cobalt chloride (space group R-3m); DFT-PBE; cell volume per atom: 24.3 Å^3/atom [expt.: volume = 21.09 Å³/atom (diffraction)]
ZrTi2Ru (space group P4/nmm); DFT (r2SCAN); cell volume per atom: 17.4 Å^3/atom
copper sulfide Cu11S8 (space group R3m), ISPIN = 1; DFT (r2SCAN); cell volume per atom: 15.9 Å^3/atom
Ba2GdTaO6 (space group I4/m); DFT-PBE; cell volume per atom: 15.6 Å^3/atom
sodium iron selenide NaFeSe2 (space group Fdd2); r2SCAN+rVV10; cell volume per atom: 24.4 Å^3/atom
Ca3MgCo2Ni6 intermetallic (space group Pm); DFT-PBE; cell volume per atom: 15.1 Å^3/atom
LaNi3CuZn intermetallic (space group P-6m2); DFT (r2SCAN); cell volume per atom: 14.8 Å^3/atom
samarium ditelluride (space group I4/mmm); DFT-PBE; cell volume per atom: 30.5 Å^3/atom